Computed values

PET-OMat-S (machine-learned potential) run on β-Ga2O3 [C2/m], +2.4% biaxial strain in the (100) plane finished: volume = 11.2 Å³ per atom [expt.: unstrained Ga2O3 (C2/m): volume 10.44 Å³/atom (273 K, diffraction)]
PBE0+SOC run on Rb2Na4Ag2S3O [Pm] finished: volume = 27.1 Å³ per atom
HSE06 run on MgCu5 [Cmmm] finished: volume = 13.0 Å³ per atom
rigid-ion Morse (force field) run on strontium zincate [Pnma], at 8 GPa finished: volume = 12.8 Å³ per atom [expt.: SrZnO2 (Pnma) at ambient pressure: volume 13.90 Å³/atom (diffraction)]
r2SCAN0 run on cesium metaniobate [R3m] finished: volume = 15.0 Å³ per atom [expt.: CsNbO3 (P21/c): volume 18.67 Å³/atom (diffraction)]
r2SCAN run on CaSn3Se4 [Pm-3m] finished: volume = 27.1 Å³ per atom
SG4 run on Ga2AlSbTe3 [Cm] finished: volume = 30.0 Å³ per atom
LDA run on AsSb3Se4Te2 [R3m] finished: volume = 26.2 Å³ per atom
optPBE-vdW run on magnesite (MgCO3) [R-3c] finished: volume = 9.6 Å³ per atom [expt.: volume 9.31 Å³/atom (diffraction)]
r2SCAN+SOC run on Al5N2P2Sb [R3m] finished: volume = 17.4 Å³ per atom
LDA run on ordered Hf0.5Ti0.5Se2 [P2/m], at 2 GPa finished: volume = 20.7 Å³ per atom
r2SCAN run on Cd2Hg4STe5 [P3m1], +1% uniaxial strain along [1-100] finished: volume = 33.8 Å³ per atom
PET-OMAD-S (machine-learned potential) run on cubic zinc telluride, +1.5% biaxial strain in the (111) plane finished: volume = 28.6 Å³ per atom [expt.: unstrained ZnTe (F-43m): volume 28.22 Å³/atom (diffraction)]
N12 run on HfZr2GeO8 [P2/m] finished: volume = 11.6 Å³ per atom
r2SCAN+D3(BJ) run on MgBeZn2S4 [P3m1] finished: volume = 18.7 Å³ per atom
vdW-DF-cx run on CdHgZn2S4 [P-42m] finished: volume = 22.8 Å³ per atom